{"compound": "Na2AuCoO4", "space_group": "Amm2", "system": "(010) surface, 5.4 Å film", "method": "r2SCAN meta-GGA", "remark": "not the ground state", "mean distance to the nearest neighbour [Å]": 1.961, "distance between the film's outermost nuclei [Å]": 3.578, "shortest distance between two atoms [Å]": 1.822}
{"compound": "Cu3Ni2Pt(11-20)", "space_group": "P3m1", "system": "6.5 Å thick", "method": "HSE06 hybrid DFT", "net magnetic moment [μB per atom]": 0.4}
{"compound": "CaSrTe4", "space_group": "P4/nbm", "method": "HSE06 hybrid DFT", "calculated band gap [eV]": 0.8}
{"compound": "TcSr2O4", "space_group": "I4/mmm", "method": "GGA-PBEsol", "volume [Å³ per atom]": 13}
{"compound": "Ti2NiO5(001)", "space_group": "Cmcm", "system": "14.8 Å thick", "method": "EV93", "largest spin moment on one atom [μB]": 1.591}
{"compound": "GaCo4Y2Ge3", "space_group": "P-4m2", "system": "In_Ga, 1 of 4 replaced", "method": "r²SCAN+rVV10", "substitution energy [eV]": 1.1}
{"compound": "PtIrBaO6", "space_group": "P312", "method": "GGA-PBEsol", "remark": "doubtful: the moment doesn't fit the electron count, so bands are partly filled on this k-mesh", "density of states within about 0.4 eV of the Fermi level [states/eV per atom]": 0.619, "spin polarisation near the Fermi level [%]": 6.96, "largest spin moment on one atom [μB]": 0.566}
{"compound": "niobium monoxide (NbO)", "space_group": "Pm-3m", "system": "Sc_Nb, 1 of 12 replaced", "method": "r2SCAN meta-GGA", "lattice constant a [Å]": 4.222, "mean distance from the doped site to its 4 nearest neighbours [Å]": 2.136, "change in volume per atom [%]": 0.365}
{"compound": "AlWNbTi(110)", "space_group": "P4mm", "system": "11.5 Å thick", "method": "DFT-LDA", "density of states within about 0.2 eV of the Fermi level [states/eV per atom]": 0.796}
{"compound": "Rh8La3Sr", "space_group": "R3m", "system": "V_La^{×} (next to 1 La, 12 Rh and 3 Sr), vs. pure elements, 36 atoms/cell", "method": "BEEF-vdW", "remark": "doubtful: it includes the strain energy of another functional's geometry", "formation energy [eV]": 2.9}
{"compound": "diphosphorus trisulfide (P2S3)", "space_group": "Pmn21", "system": "two-dimensional structure, 1-layer", "method": "HSE12s", "calculated smallest direct gap [eV]": 3.718}
{"compound": "W4C3(11-20)", "space_group": "R-3m", "system": "6.0 Å thick", "method": "r²SCAN+rVV10", "density of states within about 0.2 eV of the Fermi level [states/eV per atom]": 0.481}
{"compound": "Mg8Co", "space_group": "P-62m", "method": "r2SCAN meta-GGA", "density of states within about 0.4 eV of the Fermi level [states/eV per atom]": 0.520}
{"compound": "Zn5PtLa6", "space_group": "C2/m", "system": "V_Zn^{×} (next to 8 La, 2 Pt and 4 Zn), simulation box of 36 atoms", "method": "HSE06 hybrid DFT", "density of states within about 0.4 eV of the Fermi level [states/eV per atom]": 0.698}
{"compound": "Zr2Ru3PdSi3", "space_group": "Amm2", "system": "(010) surface, 16.3 Å film", "method": "r²SCAN+D3(BJ)", "work function [eV]": 3.7}
{"compound": "SnZr2(100)", "space_group": "P4/nmm", "system": "10.2 Å thick", "method": "SCAN+rVV10", "density of states within about 0.2 eV of the Fermi level [states/eV per atom]": 1.218}
{"compound": "MoIr3Al2", "space_group": "P4/mmm", "system": "(110) surface, 6.1 Å film", "method": "r²SCAN+SOC", "surface energy [J/m²]": 2.7}
{"compound": "InAg2Se2S", "space_group": "Cc", "system": "Sn_In, 1 of 6 replaced", "method": "r2SCAN meta-GGA", "density of states within about 0.4 eV of the Fermi level [states/eV per atom]": 0.478}
{"compound": "GeCu2O4", "space_group": "C2/c", "method": "HSE06 hybrid DFT", "lattice constant a [Å]": 7.863, "lattice constant b [Å]": 7.864, "lattice constant c [Å]": 9.919}
{"compound": "yttrium fluoroselenide (YSeF)", "space_group": "Pnma", "system": "V_Y^{×}, vs. pure elements, 24 atoms/cell", "method": "HSE06 hybrid DFT", "remark": "doubtful: it includes the strain energy of another functional's geometry", "formation energy [eV]": 9.0}
{"compound": "Ta2WTi2C5", "space_group": "R3m", "system": "Ti_W^{×}, simulation box of 40 atoms", "method": "r2SCAN meta-GGA", "mean outward shift of the defect site's first shell of neighbours [Å]": -0.009, "largest shift of a host atom [Å]": 0.099}
{"compound": "aluminum vanadate (AlVO4)", "space_group": "C2/m", "system": "(001) facet, 12.1 Å thick", "method": "BEEF-vdW", "calculated smallest direct gap [eV]": 2.141}
{"compound": "antimony arsenide (SbAs)", "space_group": "Imm2", "experimental value": "SbAs (R-3m): volume 25.35 Å³/atom (diffraction)", "method": "r²SCAN+D3(BJ)", "volume [Å³ per atom]": 25}
{"compound": "GaCd2AgS2Se2", "space_group": "Cm", "system": "Bi_Se (next to 3 Cd and 1 Ga), 1 of 8 replaced", "method": "r²SCAN+D3(BJ)-ATM", "remark": "doubtful: the moment doesn't fit the electron count, so bands are partly filled on this k-mesh", "net spin moment of the cell [μB]": 0.765, "largest spin moment on one atom [μB]": 0.205}